Computed values

r²SCAN run on CoSb₆Te₂ in P6̄2m, hexagonal (remark: doubtful) finished: density of states at the Fermi level = 0.596 states/eV per atom
PBE run on SbNbSe₄ in Cmmm, orthorhombic finished: density of states at the Fermi level = 0.329 states/eV per atom
PBEsol run on InGaNAs in P3m1, trigonal, +3.6% uniaxial strain along [1-100], other dimensions held finished: density of states at the Fermi level = 0.355 states/eV per atom, energy relative to the unstrained cell = 5.878 meV/atom, uniaxial stress, positive in tension = 2.513 GPa
PBE run on FeCoZnSi in F4̄3m, cubic, at 6 GPa finished: density of states at the Fermi level = 1.235 states/eV per atom, mean Fermi velocity = 2.149 10⁵ m/s, spin polarisation near the Fermi level = -68.97 %, largest spin moment on one atom = 2.342 μB
LDA run on HfCl₃ in R3̄, rhombohedral finished: density of states at the Fermi level = 0.745 states/eV per atom
PBE run on Rb₂CoSe₂ in Ibam, orthorhombic (remark: not the ground state) finished: density of states at the Fermi level = 1.143 states/eV per atom, spin polarisation near the Fermi level = -100 %, largest spin moment on one atom = 2.248 μB
PW91 run on γ′-Co₄N, on the lattice of Mn4N finished: density of states at the Fermi level = 1.601 states/eV per atom, spin polarisation near the Fermi level = -83.22 %, largest spin moment on one atom = 1.907 μB [experiment: Co4N (Pm-3m): ordered moment 1.75 μB (film, for Co, 17 K, polarised neutron reflectivity at 0.5 T)]
PBE run on Al in Im3̄m, cubic finished: density of states at the Fermi level = 0.421 states/eV per atom, mean Fermi velocity = 16.46 10⁵ m/s, energy relative to the fcc structure = 100.7 meV/atom
PBE run on CoNiGeSi in P2₁, monoclinic, -1.5% biaxial strain in the (100) plane finished: density of states at the Fermi level = 0.481 states/eV per atom, energy relative to the unstrained cell = 4.291 meV/atom, mean in-plane stress, positive in tension = -3.739 GPa
rVV10 run on Ti₃S₄Se₂ in P3̄m1, trigonal finished: density of states at the Fermi level = 0.179 states/eV per atom
PBE run on Ba₂TiMnO₆ in P4/mmm, tetragonal (remark: not the ground state) finished: density of states at the Fermi level = 0.086 states/eV per atom, spin polarisation near the Fermi level = 100 %, largest spin moment on one atom = 2.408 μB
PBEsol run on ordered NiGe₀.₅Si₀.₅ in Pmc2₁, orthorhombic, -3.6% uniaxial strain along [100], other dimensions held finished: density of states at the Fermi level = 0.301 states/eV per atom, energy relative to the unstrained cell = 11.77 meV/atom, uniaxial stress, positive in tension = -8.159 GPa
LDA run on Ge₂Ga₂Te₅ in P3̄m1, trigonal, on the lattice of Ge2Sb2Te5 finished: density of states at the Fermi level = 0.429 states/eV per atom
SCAN run on TaSi₂ in P6/mmm, hexagonal finished: density of states at the Fermi level = 0.373 states/eV per atom, mean Fermi velocity = 9.439 10⁵ m/s
LDA run on WVO₄ in Cmmm, orthorhombic finished: density of states at the Fermi level = 0.654 states/eV per atom, spin polarisation near the Fermi level = 11.80 %, largest spin moment on one atom = 1.054 μB
PBE run on ZrN in Fm3̄m, cubic, at 9 GPa finished: density of states at the Fermi level = 0.324 states/eV per atom, mean Fermi velocity = 10.43 10⁵ m/s